Calculated properties

Compound; Symmetry; Case; experiment; Method; Result
RuCoAl2 intermetallic; Fm-3m, cubic; -; -; PBE; cell parameter a 5.870 Å
Ge2Si; P3m1, trigonal; Sb_Ge defect (site 3 of 8), with 12.5% antimony; -; r²SCAN; "cell parameter a 4.008 Å; c-axis length 19.75 Å; average of the 4 shortest interatomic distances from the doping site 2.579 Å; volumetric strain based on volume per atom 5.084 %"
Y4AsO4Cl; P2/m, monoclinic; N_O defect (site 1 of 2), with 25% nitrogen; -; r²SCAN; "cell parameter a 6.674 Å; unit-cell parameter b 3.749 Å; c-axis length 7.079 Å; average of the 4 shortest interatomic distances from the doping site 2.246 Å; volumetric strain based on volume per atom 2.938 %"
zinc-blende CdSe; F-43m, cubic; In_Cd defect, site fraction 1/16; -; PBEsol; "cell parameter a 6.116 Å; average of the 4 shortest interatomic distances from the doping site 2.700 Å; volumetric strain based on volume per atom 1.047 %"
zinc-blende GaN; F-43m, cubic; -; a = 4.5 Å (zincblende, 298 K), density 6.095 g/cm³ (zincblende); PBEsol; "cell parameter a 4.499 Å; ρ 6.107 g/cc; average nearest-neighbor distance 1.948 Å; minimum nearest-neighbour distance 1.948 Å"
Si5C4Ge; Cm; -; -; PBE; "cell parameter a 10.85 Å; unit-cell parameter b 3.187 Å; c-axis length 8.067 Å"
ScTaB4 (scandium tantalum boride); Pmmm, orthorhombic; -; -; PBEsol; "cell parameter a 3.085 Å; unit-cell parameter b 3.357 Å; c-axis length 5.357 Å"
Ba2TiNbO6 (barium titanium niobium oxide); P4/mmm, tetragonal; Cl_O defect (next to 1 Nb and 1 Ti), with 16.7% chlorine; -; PBE; "cell parameter a 4.094 Å; c-axis length 9.851 Å; average of the 2 shortest interatomic distances from the doping site 2.922 Å; volumetric strain based on volume per atom 21.16 %"
GeBi2Se4; R3m, rhombohedral; Li_Ge defect, site fraction 1/4; -; r²SCAN+rVV10; "cell parameter a 4.073 Å; c-axis length 39.77 Å; average of the 3 shortest interatomic distances from the doping site 2.585 Å; volumetric strain based on volume per atom -0.319 %"
TaSnSe4 (tantalum tin selenide); -; nanosheet; -; PBEsol; "cell parameter a 3.604 Å; unit-cell parameter b 6.733 Å; average nearest-neighbor distance 2.608 Å; thickness t measured between outermost atomic centres 3.123 Å; average distance from Se to its 3 nearest neighbors 2.667 Å"
Mo4STe7; P3m1; -; -; rev-vdW-DF2; "cell parameter a 3.486 Å; c-axis length 27.72 Å"
NiSi (nickel silicide); Pmmn, orthorhombic; -; a = 3.027 Å (powder XRD, on the paper's own axes); r²SCAN; "cell parameter a 2.991 Å; unit-cell parameter b 3.251 Å; c-axis length 4.662 Å"
CaGaN (calcium gallium nitride); P4/nmm, tetragonal; -; "a = 3.57, c = 7.558 Å (Z phase, filled θ-CuTi type); CaGaN (phase not stated): density 4.268 g/cm³ (tetragonal, X-ray density)"; PBEsol; "cell parameter a 3.538 Å; c-axis length 7.467 Å; ρ 4.398 g/cc; average nearest-neighbor distance 2.027 Å; minimum nearest-neighbour distance 1.845 Å"
ordered Hg0.5Zn0.5S; R3m, rhombohedral; -; -; PBEsol; "cell parameter a 3.954 Å; c-axis length 19.68 Å; ρ 6.170 g/cc; average nearest-neighbor distance 2.375 Å; minimum nearest-neighbour distance 2.304 Å"
graphite (C); P63/mmc, hexagonal; -; a = 2.461, c = 6.703 Å (graphite), density 2.25 g/cm³ (hexagonal, 293 K); rev-vdW-DF2; "cell parameter a 2.466 Å; c-axis length 6.639 Å; ρ 2.283 g/cc; average nearest-neighbor distance 1.424 Å; average interlayer distance d 3.320 Å"
kesterite Cu2ZnSnSe4; I-4; -; a = 5.696, c = 11.385 Å (powder, XRD); PBE; "cell parameter a 5.776 Å; c-axis length 11.51 Å"